Simulation summary

HSE06+D3(BJ) run on CO2 (carbon dioxide) (space group #15), pressure: 3 GPa finished: average volume per atom = 12.9 Å³ per atom [expt.: CO2 (Pa-3) at ambient pressure: volume = 14.82 Å³/atom (150 K, diffraction)]
GGA-PBEsol run on Tl2PbBr4 (space group C2/m) finished: hole effective mass mh* harmonically averaged over directions = 0.394 m₀
optPBE-vdW run on EuMg2AgSi (space group #107) finished: magnetic moment per atom = 1.40 μB/atom
r²SCAN run on W3NbS7Se, 2D slab finished: density of states within about 0.2 eV of the Fermi energy = 0.298 states/eV per atom
SevenNet-0 (machine-learned potential) run on GaAl2P3 (space group Cc), -1% uniaxial strain along [100] finished: energy relative to the unstrained structure = 0.541 meV atom⁻¹, σ (uniaxial, tension positive) = -0.819 GPa
LAK run on Pd3Sn (space group #225) finished: average volume per atom = 17.3 Å³ per atom [expt.: Pd3Sn (Pm-3m): volume = 15.61 Å³/atom (diffraction)]
HSE12s run on La3FeGaS7 (space group #173), spin-restricted finished: calculated minimum direct band gap = 3.655 eV
r²SCAN run on ScFe2AlO6 (space group #123) finished: magnetic moment per atom = 0.62 μB/atom
r2SCAN+rVV10 run on Sc2Se (space group #164) finished: ΔHf = -1.14 eV per atom
r²SCAN run on In4NAs2Sb (space group R3m), -3% uniaxial strain along [0001] finished: density of states within about 0.2 eV of the Fermi energy = 0.108 states/eV per atom, energy relative to the unstrained structure = 7.469 meV atom⁻¹, σ (uniaxial, tension positive) = -2.848 GPa
GGA-PBEsol run on TiNbMoCu (space group Pmmm) finished: average volume per atom = 15.1 Å³ per atom
HSE run on Cs2LiLaI6 (space group Fm-3m) finished: average volume per atom = 46.1 Å³ per atom